First-principles data

[r2SCAN+D3(BJ)] SnBiTe3 in P-31m: density = 6.523 g cm⁻³, avg. NN distance rNN = 2.843 Å, a = 7.503 Å, c-axis lattice parameter = 7.419 Å, mean distance between the tin site and the 4 closest atoms = 2.757 Å
[HSE06] Mg₃ZnIn₂P₂N₈ in #1: density = 4.782 g cm⁻³, avg. NN distance rNN = 1.808 Å, a = 5.224 Å, unit-cell parameter b = 5.631 Å, c-axis lattice parameter = 6.398 Å, mean distance between the indium site and the 4 closest atoms = 2.158 Å
[r²SCAN] Cr₂MoVN₄ in #187, P6̄m2 ordering, 9% unlike pairs: density = 7.341 g cm⁻³, avg. NN distance rNN = 2.055 Å, a = 2.759 Å, c-axis lattice parameter = 21.07 Å
[r²SCAN] rhombohedral BTO: density = 5.944 g cm⁻³, avg. NN distance rNN = 2.053 Å, a = 5.680 Å, c-axis lattice parameter = 6.994 Å, shortest Ti nearest-neighbor distance = 1.872 Å [experiment: a = 5.656, c = 6.953 Å (diffraction); BaTiO3 (tetragonal, P4mm): density 6000 kg/m³]
[r²SCAN] WHf2Si2C5 in R3m: density = 8.377 g cm⁻³, avg. NN distance rNN = 1.969 Å, a = 3.277 Å, c-axis lattice parameter = 42.01 Å, mean distance between the hafnium site and the 4 closest atoms = 2.131 Å
[r²SCAN] MgAgZn₂S₄ in #40: density = 3.843 g cm⁻³, avg. NN distance rNN = 2.351 Å, a = 7.727 Å, unit-cell parameter b = 7.886 Å, c-axis lattice parameter = 11.10 Å, mean distance between the sulfur site and the 4 closest atoms = 2.396 Å
[rev-vdW-DF2] Mn₂CrSe₆ in #12: density = 5.870 g cm⁻³, avg. NN distance rNN = 2.463 Å, a = 12.79 Å, unit-cell parameter b = 3.505 Å, c-axis lattice parameter = 8.275 Å, conventional unit cell angle β = 104.2 deg
[r²SCAN] MgHfCo₂ in #225: density = 9.515 g cm⁻³, avg. NN distance rNN = 2.629 Å, a = 6.072 Å, mean distance between the hafnium site and the 8 closest atoms = 2.629 Å
[r²SCAN] IrCoAl₂ in #123: density = 10.19 g cm⁻³, avg. NN distance rNN = 2.503 Å, a = 2.930 Å, c-axis lattice parameter = 5.791 Å, mean distance between the aluminum site and the 14 closest atoms = 2.696 Å
[PBEsol] NiCo3Ag3Cu in P-4m2: density = 10.02 g cm⁻³, avg. NN distance rNN = 2.565 Å, a = 3.739 Å, c-axis lattice parameter = 7.379 Å, mean distance between the nickel site and the 12 closest atoms = 2.685 Å
[r²SCAN] Fe₇Pt in #47: density = 9.839 g cm⁻³, avg. NN distance rNN = 2.479 Å, a = 2.899 Å, unit-cell parameter b = 4.161 Å, c-axis lattice parameter = 8.199 Å, mean distance between the platinum site and the 8 closest atoms = 2.563 Å
[r²SCAN] Hf₄CoGa₃ in #25: density = 11.51 g cm⁻³, avg. NN distance rNN = 2.586 Å, a = 3.721 Å, unit-cell parameter b = 3.795 Å, c-axis lattice parameter = 10.03 Å, mean distance between the hafnium site and the 7 closest atoms = 2.799 Å
[r²SCAN] BaNbP₂ in #166: density = 5.371 g cm⁻³, avg. NN distance rNN = 2.728 Å, a = 3.799 Å, c-axis lattice parameter = 21.68 Å, mean distance between the niobium site and the 6 closest atoms = 2.596 Å
[r²SCAN] Ca2NiO4 in I4/mmm, spins alternating (110) planes: density = 4.237 g cm⁻³, avg. NN distance rNN = 1.987 Å
[HSE06] BaBi₂Ga₂O₇ in #155: density = 5.971 g cm⁻³, avg. NN distance rNN = 1.951 Å, a = 5.595 Å, c-axis lattice parameter = 24.83 Å, mean distance between the gallium site and the 4 closest atoms = 1.839 Å
[r²SCAN] MgTi₂O₄ in #63: density = 4.471 g cm⁻³, avg. NN distance rNN = 2.029 Å, a = 2.875 Å, unit-cell parameter b = 9.588 Å, c-axis lattice parameter = 9.918 Å, mean distance between the magnesium site and the 6 closest atoms = 2.149 Å [experiment: MgTi2O4 (spinel, Fd-3m): density 4.05 g/cm³ (pycnometry)]
[r²SCAN] Pd2AuTl in P4/mmm: density = 14.60 g cm⁻³, avg. NN distance rNN = 2.839 Å
[r²SCAN] Zr₂V₄Mo₂Si₃Ge in #5: density = 6.673 g cm⁻³, avg. NN distance rNN = 2.542 Å, a = 8.678 Å, unit-cell parameter b = 8.382 Å, c-axis lattice parameter = 5.028 Å, conventional unit cell angle β = 90.11 deg
[r2SCAN+D3(BJ)] FeBr₄ in #121: density = 4.135 g cm⁻³, avg. NN distance rNN = 2.292 Å, a = 5.343 Å, c-axis lattice parameter = 10.56 Å, d_avg (Br site to first-shell neighbours) = 2.292 Å
[r²SCAN] In₄BP₅ in #160: density = 4.503 g cm⁻³, avg. NN distance rNN = 2.383 Å, a = 4.013 Å, c-axis lattice parameter = 49.57 Å, mean distance between the indium site and the 4 closest atoms = 2.515 Å
[rev-vdW-DF2] Mo2VS6 in C2/m: density = 4.484 g cm⁻³, avg. NN distance rNN = 2.363 Å, a = 15.38 Å, unit-cell parameter b = 3.165 Å, c-axis lattice parameter = 7.103 Å, conventional unit cell angle β = 111.2 deg
[PBEsol] Os₃Al in #225: density = 17.78 g cm⁻³, avg. NN distance rNN = 2.627 Å, a = 6.067 Å, mean distance between the osmium site and the 8 closest atoms = 2.627 Å
[r²SCAN] SiSn in #186: density = 4.487 g cm⁻³, avg. NN distance rNN = 2.600 Å, a = 4.237 Å, c-axis lattice parameter = 6.991 Å, mean distance between the tin site and the 4 closest atoms = 2.603 Å
[r²SCAN] Cu₄SnPbS₄Se₂ in #8: density = 5.559 g cm⁻³, avg. NN distance rNN = 2.344 Å, a = 6.762 Å, unit-cell parameter b = 11.93 Å, c-axis lattice parameter = 6.761 Å, conventional unit cell angle β = 108.4 deg